DFT results

1. tetragonal Cr2Rh4ZnGe (space group #123): DFT-PBE volume 13.8 Å³/atom
2. orthorhombic CsTlSnSe3 (space group #36): r2SCAN+rVV10 volume 33.8 Å³/atom
3. orthorhombic ScMnSi (space group #62): DFT-r2SCAN volume 16.5 Å³/atom
4. tetragonal Li3CrH2O2 (space group #139): PBE0 volume 7.8 Å³/atom
5. LiMgAlF6 (space group P312): r2SCANh volume 9.7 Å³/atom
6. monoclinic Hg4B6O11 (space group #8): r2SCAN+rVV10 volume 12.3 Å³/atom
7. Cu3Mn2O4F2 (space group C2/m): r2SCAN+rVV10 volume 11.3 Å³/atom
8. URh2Sn (space group I4/mmm): DFT-r2SCAN volume 18.7 Å³/atom
9. orthorhombic KTeF7 (space group #63): DFT-r2SCAN volume 17.9 Å³/atom
10. CaV2O6 (space group C2/m): r2SCAN+rVV10 volume 13.4 Å³/atom
11. tetragonal Mg4PtAu (space group #140): DFT-PBE volume 20.1 Å³/atom
12. tetragonal LaPt4Si2 (space group #136): DFT-r2SCAN volume 17.1 Å³/atom
13. Sr2MgUO6 (space group C2/m): DFT-r2SCAN volume 13.8 Å³/atom
14. cubic LiGaO2 (space group #227): DFT-r2SCAN volume 8.8 Å³/atom; vs observed: LiGaO2 (Pna21): volume 10.75 Å³/atom (diffraction)
15. rhombohedral MgPdBr6 (space group #146): vdW-DF-cx volume 27.4 Å³/atom
16. tetragonal NaHF2 (space group #87), non-spin-polarized: DFT-PBE volume 18.2 Å³/atom; vs observed: NaHF2 (R-3m): volume 11.98 Å³/atom (diffraction)
17. BaPrNiO4 (space group P4/nmm): DFT-r2SCAN volume 14.5 Å³/atom
18. Li3OsIr2 (space group P63/mmc): DFT-r2SCAN volume 13.4 Å³/atom
19. monoclinic Co5H (space group #15): DFT-r2SCAN volume 9.2 Å³/atom
20. orthorhombic As2O3 (space group #43): r2SCAN+rVV10 volume 15.9 Å³/atom; vs observed: As2O3 (P21/c): volume 16.56 Å³/atom (diffraction)
21. monoclinic U3O6F (space group #12): DFT-r2SCAN volume 12.2 Å³/atom
22. MgTe (space group F-43m): DFT-PBEsol volume 33.4 Å³/atom; vs observed: MgTe (P63mc): volume 32.42 Å³/atom (diffraction)
23. orthorhombic CeRuOs (space group #74): DFT-r2SCAN volume 18.1 Å³/atom
24. RbLiMnO2 (space group Amm2): DFT-PBEsol volume 14.6 Å³/atom